Computed values

Crystal  Symmetry  Case  measured  Functional  Result
orthorhombic tridymite (SiO2)  C2221  +0.75% uniaxial strain along [100]  unstrained SiO2 (C2221): volume 15.08 Å³/atom (diffraction)  DFT (PBE)  V/N 16 Å3/atom
YNbO4  P-4m2  at 6 GPa  YNbO4 (monoclinic fergusonite, C2/c) at ambient pressure: band gap 4.55 eV (powder, UV-vis diffuse reflectance)  r2SCAN+rVV10  theoretical direct band gap 2.628 eV
AgI  F-43m  -  volume 34.31 Å³/atom (diffraction)  DFT (PBEsol)  V/N 33 Å3/atom
hexagonal perovskite CsMgCl₃  -  under uniaxial strain of +1.5% in the [0001] direction  unstrained CsMgCl3 (P63/mmc): band gap 8.5 eV  HSE03  theoretical direct band gap 6.155 eV